First-principles data

Calculations on K2AgMnBr6 (space group C2/m, #12) (ferromagnetic configuration) with hybrid DFT (HSE06) yield a calculated band gap of 0.00 eV.

With DFT (r2SCAN), we obtain for Zr3TiSe8 (space group Cmmm) (+1.5% uniaxial strain along [010]) a volume of 26.0 Å³/atom.

Calculations on vacancy-ordered double perovskite cesium tin(IV) chloride (space group Fm-3m, #225) with DFT (PBEsol) yield a volume of 30.6 Å³/atom. When it is measured, the volume is 30.78 Å³/atom (diffraction).

With DFT-LDA, we obtain for Ca3Ni7SiGe (space group R-3m, #166) (R-3m-type order, 100% pairs of dissimilar atoms) a density of states within about 0.4 eV of the Fermi level of 0.596 states/eV per atom.

With r2SCAN+rVV10, we obtain for WIr (space group Cmmm, #65) ([001]–[100] shear strain: +4.5%) a calculated band gap of 0.00 eV.

Calculations on Zr3Te2Se (space group R32, #155) with M06-SX yield a volume of 22.6 Å³/atom.

With mBEEF, we obtain for Ni5S (space group C2/m, #12) a calculated band gap of 0.00 eV.

Calculations on RuAl2 (space group Fddd) (+2% biaxial strain in the (001) plane) with hybrid DFT (HSE06) yield a calculated band gap of 0.69 eV. Experiment gives unstrained RuAl2 (Fddd) a band gap of 0.3 eV (polycrystal, 95% dense, Arrhenius fit of resistivity above 500 K).

With DFT (PBEsol), we obtain for OsPt4Ni3 (space group I4/mmm, #139) a lowest optical phonon at the zone centre (negative if imaginary) of 86.66 cm⁻¹.

Calculations on Cu7Au2 (space group P-31m, #162) with DFT (PBEsol) (remark: without LO-TO splitting) yield a top optical phonon of 239 cm-1.

With DFT-LDA, we obtain for SrRu2SiP (space group I4mm) a density of states within about 0.2 eV of the Fermi level of 0.455 states/eV per atom.

With HSE06+D3, we obtain for krypton (Kr) (space group Fm-3m, #225) a density of 2.487 g/cm³, a mean distance to the nearest neighbour of 4.293 Å, a lattice constant a of 6.071 Å and a mean distance from the Kr site to its 12 nearest neighbours of 4.293 Å. Experimentally, it has a = 5.72 Å (fcc, 58 K). Experimentally, Kr (solid, Fm-3m) has a density of 3.09 g/cm³ (solid, cryogenic).

With DFT (PBEsol), we obtain for Cr7Sn (space group I4/mmm, #139) (remark: doubtful) a density of states within about 0.2 eV of the Fermi level of 0.516 states/eV per atom, a spin polarisation near the Fermi level of -34.54 %, a shear modulus (Hill average) of 110.0 GPa, a Young's modulus (Hill average) of 273.4 GPa, an elastic constant C11 of 310.2 GPa and an elastic constant C12 of 113.0 GPa.

Calculations on rhenium hexachloride (ReCl6) (space group P-31m, #162) with BEEF-vdW yield a density of states within about 0.2 eV of the Fermi level of 0.729 states/eV per atom, a spin polarisation near the Fermi level of 97.73 % and a largest spin moment on one atom of 0.805 μB.

Calculations on CoNiCuAl2 (space group P3m1) (at 12 GPa) with DFT (r2SCAN) yield a lattice constant a of 3.833 Å, a lattice constant c of 4.750 Å, a density of 6.460 g/cm³, a mean distance to the nearest neighbour of 2.321 Å, a shortest distance from Cu to its first shell of neighbours of 2.353 Å and a longest distance from Cu to its first shell of neighbours of 2.725 Å.

Calculations on kesterite Cu2ZnSnSe4 (space group I-4) (+1.5% biaxial strain in the (110) plane) with SG4 yield a volume of 23.0 Å³/atom. As measured, unstrained Cu2ZnSnSe4 (I-42m) has a volume of 22.93 Å³/atom (diffraction).